Computed values

russellite Bi2WO6 by PBE0 → atomic volume 14.1 Å^3/atom [measured: volume 13.53 Å³/atom (296 K, diffraction)]
orthorhombic CsPbBr3 (Pnma) by BLYP → B_0 15 GPa [measured: bulk modulus 15.5 GPa]
LiBaF3 (Pm-3m) by r2SCANh → electronic contribution to the dielectric constant 2.45
Ca4LaO(BO3)3 (Cm) by PBE0 → lattice parameter a 8.154 angstrom, unit-cell parameter b 16.072 angstrom, c 3.632 angstrom, interaxial angle β 101.46 deg [measured: a = 8.166, b = 16.076, c = 3.631 Å (295 K, powder XRD, on the paper's own axes)]
Na7Co2O6 (C2/c) by revPBE → atomic volume 15.4 Å^3/atom [measured: volume 14.47 Å³/atom (diffraction)]
tetragonal BaTiO3 (P4mm), on the r2SCAN structure by B3LYP → computed smallest valence-to-conduction band separation at the same k-point 4.06 eV [measured: smallest direct gap 3.13 eV (tetragonal, single crystal, 298 K, from k^2 extrapolation, optical absorption edge)]
paraelectric CsH2PO4 by rev-vdW-DF2 → E_form -1.90 eV per atom [measured: formation enthalpy -374 kcal/mol, or -2.027 eV/atom (298 K)]
Cd4As2Br3 (Pa-3) by rev-vdW-DF2 → atomic volume 28.6 Å^3/atom [measured: volume 27.95 Å³/atom (150 K, diffraction)]
orthorhombic PdSe2 (Pbca) by LDA → E_form -0.31 eV per atom
galena (PbS) (Fm-3m) by SCAN → sound velocity, longitudinal 3.65 km s⁻¹, shear sound velocity 2.11 km s⁻¹, T_Debye 227 K [measured: longitudinal speed of sound 3460 m/s (NaCl type), transverse speed of sound 1840 m/s, or 1.84 km/s (cubic, 298 K), Debye temperature 225 K (cubic NaCl, calorimetric, 3-D Debye fit to heat capacity, 50 K to room temperature)]
Ni2SiO4 (Fd-3m) by B3LYP → computed energy gap 4.72 eV
α-CoI2 by revTPSS (remark: it relaxed far from the starting structure) → E_form -0.04 eV per atom [measured: formation enthalpy -21 kcal/mol (CdI2 type, 298 K)]
magnesite (MgCO3) (R-3c) by HSE06 → lattice parameter a 4.636 angstrom, c 15.080 angstrom [measured: a = 4.62, c = 14.99 Å (magnesite)]
Ca3Fe2Si3O12 (Ia-3d) by HSE06+D3 → effective isotropic shear modulus μ 91.8 GPa, isotropic Young's modulus 231 GPa, Poisson's ratio (polycrystalline average) 0.261, elastic stiffness constant C11 298 GPa, elastic stiffness constant C12 93.3 GPa, elastic stiffness constant C13 93.3 GPa [measured: shear modulus 90 GPa (andradite, garnet, single crystal, 298 K, 96 mol% andradite), C11 289 GPa (andradite, garnet, single crystal, 298 K, 96 mol% andradite), C12 92 GPa (andradite, garnet, single crystal, 298 K, 96 mol% andradite)]
CuHg(SeO3)2 (P21/c) by optB88-vdW → atomic volume 14.9 Å^3/atom [measured: volume 14.51 Å³/atom (293 K, diffraction)]
Na2CdGe2S6 (Cc), on the r2SCAN structure by r2SCAN0 → computed smallest valence-to-conduction band separation at the same k-point 4.39 eV
Pb7Bi4Se13 (C2/m) by SCAN → computed smallest valence-to-conduction band separation at the same k-point 0.78 eV [measured: band gap 0.29 eV (monoclinic)]
Heusler Fe2MnSi by BEEF-vdW → E_form -0.31 eV per atom
MgIn2S4 (Imma) by PBE+D3 → B_0 72 GPa
Co3O4 (Fd-3m) by r2SCAN+D4 → effective isotropic shear modulus μ 89.3 GPa, isotropic Young's modulus 238 GPa, Poisson's ratio (polycrystalline average) 0.330, elastic stiffness constant C11 321 GPa, elastic stiffness constant C12 190 GPa, elastic stiffness constant C13 190 GPa [measured: shear modulus 83.7 GPa (polycrystal, 295 K, resonant ultrasound spectroscopy), Young's modulus 219 GPa (polycrystal, 295 K, resonant ultrasound spectroscopy), Poisson's ratio 0.308 (polycrystal, 295 K, resonant ultrasound spectroscopy)]
rock-salt CaS (Fm-3m) by PBE+D3 → static dielectric constant 11.3 [measured: static permittivity 9.3]
rhombohedral Bi2Te3 (R-3m) by rVV10 → lattice parameter a 4.497 angstrom, c 31.372 angstrom [measured: a = 4.383, c = 30.487 Å (tellurobismuthite, hexagonal axes)]
CuAu-I-type MnPt by HSEsol → lattice parameter a 2.842 angstrom, c 3.624 angstrom [measured: a = 2.827, c = 3.669 Å (diffraction)]
orthorhombic As2O5 by SCAN → computed energy gap 2.47 eV